First-principles data

DFT (PBE) run on N3NbTa2 (P-6), under biaxial strain of -1.5% in the (10-10) plane (remark: doubtful) finished: electronic density of states near the Fermi level (within about 0.2 eV) = 0.107 states/eV per atom
DFT (r2SCAN) run on gamma-AlTi (P4/mmm) finished: electronic density of states near the Fermi level (within about 0.2 eV) = 0.788 states/eV per atom, average vF = 4.126 10⁵ m/s
DFT (r2SCAN) run on ordered W0.5Mo0.5O3 (P21/m), P21/m site ordering, fraction of unlike pairs = 33% (remark: doubtful: it includes the strain energy of another functional's geometry) finished: energy per atom referenced to the P21/m-ordered phase with 0% unlike pairs = -0.251 meV/atom
DFT (PBE) run on LaGdV2O6 (P4/mmm) (remark: not the ground state) finished: volume per atom = 12 Å³ per atom
GW (G0W0 from LDA) run on 2H-CSi, -3% strain applied along the [1-100] axis finished: computed min. direct gap = 4.971 eV; vs measured: unstrained CSi (cubic, F-43m): smallest direct gap = 6.0 eV (300 K)
DFT (PBEsol) run on Ir3LaSi2 (P6/mmm) finished: ΔEf = -0.9 eV/atom
PET-OMat-S (machine-learned potential) run on Mn2InB2 (Cmmm), +3.6% shear strain between [001] and [100] finished: strain energy Es = 4.778 meV/atom, shear component of the stress tensor = 4.009 GPa
SevenNet-l3i5 (machine-learned potential) run on YSc2N3 (P21/m) finished: ΔEf = -1.8 eV/atom
revPBE run on ordered Ta0.5Nb0.5N (P3m1) finished: volume per atom = 13 Å³ per atom
DFT (PBEsol) run on NbO6Sr2Ti (P4/mmm) finished: volume per atom = 12 Å³ per atom
PET-OMAD-S (machine-learned potential) run on Al2GaN4Y (I4/mmm) finished: elastic stiffness constant C44 = 15.66 GPa, Poisson's ratio (Hill) = 0.365
Stillinger-Weber (force field) run on ordered Hg0.25Zn0.75S (Pm), under biaxial strain of +2% in the (010) plane (remark: without LO-TO splitting) finished: highest phonon wavenumber at q = 0 (without LO–TO splitting) = 454 cm^-1
PBE+D3 run on CuC5N3H4S (P21), at 6 gigapascals (remark: doubtful) finished: orientationally averaged effective hole mass (harmonic average) = 1.366 m0
WC run on BiSbTe3, ultrathin sheet, biaxial in-plane strain ε = +0.75% finished: electron affinity (EA) = 4.3 eV
HSE06@PBE run on W4S5Te3 (Pm) finished: computed band-gap energy = 0.8 eV
DFT-LDA run on orthorhombic tridymite (O2Si) (C2221), ε = -4.5% along [010], all other strain components zero finished: computed min. direct gap = 5.657 eV; vs measured: unstrained O2Si (P42/mnm): optical gap = 8.75 eV (single crystal, 290 K, optical absorption threshold)
PW91 run on AuIn4 (Ccce), shear strain of +4.5% between the [001] and [010] directions finished: electronic density of states near the Fermi level (within about 0.2 eV) = 0.391 states/eV per atom
PET-OMat-S (machine-learned potential) run on ordered Sn1.5Ge0.5C (P3m1) (remark: doubtful: it includes the strain energy of another functional's geometry) finished: ΔEf = 0.7 eV/atom
DFT (PBE) run on In2NSb (P-4m2) finished: mass per unit volume = 6.121 g/cc, ⟨dNN⟩ = 2.412 Å, cell parameter a = 3.931 Å, lattice parameter c = 6.415 Å, mean bond length between the N site and its 4 nearest neighbours = 2.259 Å
DFT (PBE) run on PbGe2SiO8 (P3) finished: volume per atom = 19 Å³ per atom
PBE+D3 run on LiHAs2O6 (R32) finished: orientationally averaged effective hole mass (harmonic average) = 0.324 m0
DFT (PBE) run on B5N2P3 (Imm2), +1% biaxial strain in the (010) plane finished: longest B–X distance (X = first-shell neighbor) = 1.950 Å, strain perpendicular to the (010) plane = -0.266 %
DFT (PBE) run on ordered Rb0.5K0.5Au (Fm-3m) finished: minimum optical phonon frequency ω_min at the Γ point (imaginary modes negative) = 22.23 cm^-1
DFT (PBE) run on ordered In0.75Ga0.25Se, ultrathin sheet, uniaxial strain εyy = +1.2%, y in-plane and ⊥ shortest lattice vector (remark: doubtful) finished: ionisation energy = 5.9 eV